An ultrathin sheet of Sn₂SSe in #38 (1 monolayer) was studied in LDA, where its directionally averaged hole effective mass (harmonic mean) equals 0.134 m0.
Within r²SCAN+rVV10, B2 CoAl is found to have a Debye temperature (elastic) of 682.5 K. When it is measured, the Debye temperature is 630 K (calorimetric, adiabatic low-temperature calorimetry).